{"compound": "Ni2CuAl", "space_group": "P4/mmm, #123", "method": "DFT (PBEsol)", "remark": "without LO-TO splitting", "ω_max(Γ) [cm-1]": 331}
{"compound": "FeRh3Ni3", "space_group": "I4mm, #107", "method": "PET-OMat-S (machine-learned potential)", "remark": "without LO-TO splitting", "ω_max(Γ) [cm-1]": 256}
{"compound": "Sc3InGa2Al4Sb10", "space_group": "C2, #5", "method": "PET-MAD-S 1.6 (machine-learned potential)", "remark": "without LO-TO splitting", "ω_max(Γ) [cm-1]": 322}
{"compound": "Mo6C5", "space_group": "C2/m, #12", "method": "DFT (PBEsol)", "remark": "without LO-TO splitting", "ω_max(Γ) [cm-1]": 768}
{"compound": "TiSHBr", "space_group": "R3m", "method": "rVV10", "remark": "without LO-TO splitting", "ω_max(Γ) [cm-1]": 1101}
{"compound": "Ba3In2Se6", "space_group": "I4/mmm, #139", "method": "MACE-MPA-0 (machine-learned potential)", "remark": "without LO-TO splitting", "ω_max(Γ) [cm-1]": 230}
{"compound": "rock-salt ScN", "space_group": "Fm-3m", "system": "+1% biaxial strain in the (001) plane", "method": "DFT (r2SCAN)", "remark": "without LO-TO splitting", "ω_max(Γ) [cm-1]": 326, "lab value": "ScN (Fm-3m): highest zone-centre phonon 340.7 cm⁻¹ (film, spectroscopic ellipsometry)"}
{"compound": "Hg3Zn3S4Se2", "space_group": "P3m1", "method": "PET-OMat-S+D3(BJ) (machine-learned potential)", "remark": "without LO-TO splitting", "ω_max(Γ) [cm-1]": 324}
{"compound": "Ni2AuAgIn4", "space_group": "P2/m, #10", "method": "DFT (PBEsol)", "remark": "without LO-TO splitting", "ω_max(Γ) [cm-1]": 235}
{"compound": "VNi", "space_group": "Amm2, #38", "method": "SevenNet-0 (machine-learned potential)", "remark": "without LO-TO splitting", "ω_max(Γ) [cm-1]": 228}
{"compound": "ScSb3Se4Te2", "space_group": "Cm", "method": "PET-OMat-S+D3(BJ) (machine-learned potential)", "remark": "without LO-TO splitting", "ω_max(Γ) [cm-1]": 235}
{"compound": "HfCr4Zn3", "space_group": "P4/mmm, #123", "method": "DFT (r2SCAN)", "remark": "not the ground state; without LO-TO splitting", "ω_max(Γ) [cm-1]": 218}
{"compound": "MgGeIn2O5", "space_group": "P3m1, #156", "method": "rev-vdW-DF2", "remark": "without LO-TO splitting", "ω_max(Γ) [cm-1]": 496}
{"compound": "Ti4PdCu", "space_group": "P4/mmm, #123", "method": "EAM (force field)", "remark": "doubtful: it relaxed to a cell whose proportions differ from the given one's by over 8%; without LO-TO splitting", "ω_max(Γ) [cm-1]": 265}
{"compound": "antimony pentachloride", "space_group": "P21/c, #14", "method": "PET-MAD-S 1.6+D3(BJ) (machine-learned potential)", "remark": "without LO-TO splitting", "ω_max(Γ) [cm-1]": 391}
{"compound": "In4GaAs3P2", "space_group": "Imm2, #44", "method": "MACE-MPA-0 (machine-learned potential)", "remark": "without LO-TO splitting", "ω_max(Γ) [cm-1]": 224}
{"compound": "SrMg4O5", "space_group": "C2/m, #12", "method": "MACE-MPA-0 (machine-learned potential)", "remark": "without LO-TO splitting", "ω_max(Γ) [cm-1]": 584}
{"compound": "ZrNi7", "space_group": "P-6m2, #187", "method": "EAM (force field)", "remark": "without LO-TO splitting", "ω_max(Γ) [cm-1]": 347}
{"compound": "Pd3P2O8", "space_group": "P-1, #2", "method": "DFT (PBEsol)", "remark": "without LO-TO splitting", "ω_max(Γ) [cm-1]": 1124}
{"compound": "LuGaO3", "space_group": "Imma", "method": "DFT (PBEsol)", "remark": "without LO-TO splitting", "ω_max(Γ) [cm-1]": 698}
{"compound": "CdGeTeO6", "space_group": "P312, #149", "method": "DFT (PBEsol)", "remark": "without LO-TO splitting", "ω_max(Γ) [cm-1]": 688}
{"compound": "Hf2TaGe2", "space_group": "P4/mbm", "method": "DFT (PBEsol)", "remark": "without LO-TO splitting", "ω_max(Γ) [cm-1]": 277}
{"compound": "Ni2Fe3Co2", "space_group": "Imm2, #44", "method": "MEAM (force field)", "remark": "without LO-TO splitting", "ω_max(Γ) [cm-1]": 287}
{"compound": "Ca2Ir4GaSi3", "space_group": "P-4m2, #115", "method": "SevenNet-l3i5 (machine-learned potential)", "remark": "without LO-TO splitting", "ω_max(Γ) [cm-1]": 415}